Computed values

When LaY5Ir2O14 (C2/m) is calculated with r2SCAN meta-GGA, the magnetic moment is 0.2 μB/atom.
We ran BEEF-vdW on nitrogen at the sulfur position (NS) (site 3 of 4) in LiMoS2 (P-1) (substituted fraction x = 1/24) and found that its calculated widest gap in the density of states around EF is 0.550 eV and its calculated highest occupied to lowest unoccupied eigenvalue gap is 0.550 eV.
When a neutral selenium monovacancy (VSe) in Be2SeTe (P-4m2) (32 atoms per supercell) is calculated with WC, the calculated widest gap in the density of states around EF is 1.812 eV and the calculated highest occupied to lowest unoccupied eigenvalue gap is 1.812 eV.
We ran Stillinger-Weber (force field) on a (1 0 0)-oriented Zn6S5Te surface (C2) (17.4 Å thick) and found that its surface energy per unit area is 1.1 J m-2.
When LaAuO3 (P2_1/m) is calculated with DFT (PBEsol), the incompressibility is 106 GPa.
We ran DFT (PBEsol) on MgNbCo2 (P4/mmm) and found that its D(E) averaged from about 0.2 eV below to about 0.2 eV above EF is 0.825 states/eV per atom, its average vF is 2.439 10⁵ m/s, its spin polarisation in the vicinity of the Fermi level is 26.98 %, its modulus of rigidity (Hill average) is 59.46 GPa, its polycrystalline Young's modulus (Hill) is 154.1 GPa and its C11 is 227.8 GPa.
We ran HSE06 hybrid DFT on a (1 1 0)-oriented Mn2IrAl surface (F-43m) (6.2 Å thick) and found that its E_vac − EF is 4.6 eV.
We ran r²SCAN+D3(BJ) on In2Bi2Te5 (P-3m1) (remark: doubtful) and found that its D(E) averaged from about 0.4 eV below to about 0.4 eV above EF is 0.338 states/eV per atom.
We ran SOGGA on a neutral gallium self-interstitial (Ga_i) in InGa5Al2Sb8 (P1) (32-atom host supercell, chemical potentials taken from the elemental phases) (remark: doubtful: it includes the strain energy of another functional's geometry) and found that its E_form is 0.9 eV.
We ran DFT (PBEsol) on a (11-20)-oriented YScPd4Sn2 surface (R-3m) (11.6 Å thick) and found that its D(E) averaged from about 0.2 eV below to about 0.2 eV above EF is 0.498 states/eV per atom.
In experiments on MgTe (F-43m), the band gap is 3.5 eV (quoted in the Experimental column of Table 1). We ran revTPSS on MgTe (P4_2/mnm) and found that its calculated band gap is 2.7 eV.
We ran HSE06 hybrid DFT on a (110)-oriented slab of YZrZn2 (around 7 Å in thickness, indices relative to the ordered structure's axes, outermost Y exchanged for La) and found that its E_vac − EF is 3.1 eV.